Zr2Sn3S5Se5 (P3m1), neutral Zr vacancy (next to 6 S), 45-atom cell by rev-vdW-DF2 → calculated max. energy gap near E_F 0.214 eV, calculated energy gap between occupied and unoccupied states 0.214 eV
tetragonal Tl2ZnSnSe4 (I-42m), point defect Bi_Zn, 1 in 4 by GGA-PBEsol → calculated max. energy gap near E_F 0.341 eV, calculated energy gap between occupied and unoccupied states 0.000 eV
triclinic MgHgSe2 (P1) by HSE → calculated max. energy gap near E_F 1.704 eV, calculated energy gap between occupied and unoccupied states 1.704 eV
tetragonal Rb2Cu2TiS4 (P4_2/mcm), point defect Cd_Cu, 1 in 8 by SOGGA11 (remark: doubtful: the moment doesn't fit the electron count, so bands are partly filled on this k-mesh) → calculated max. energy gap near E_F 1.661 eV, calculated energy gap between occupied and unoccupied states 0.000 eV [lab value: undoped Rb2Cu2TiS4 (P42/mcm): band gap = 2.19 eV (optical absorption)]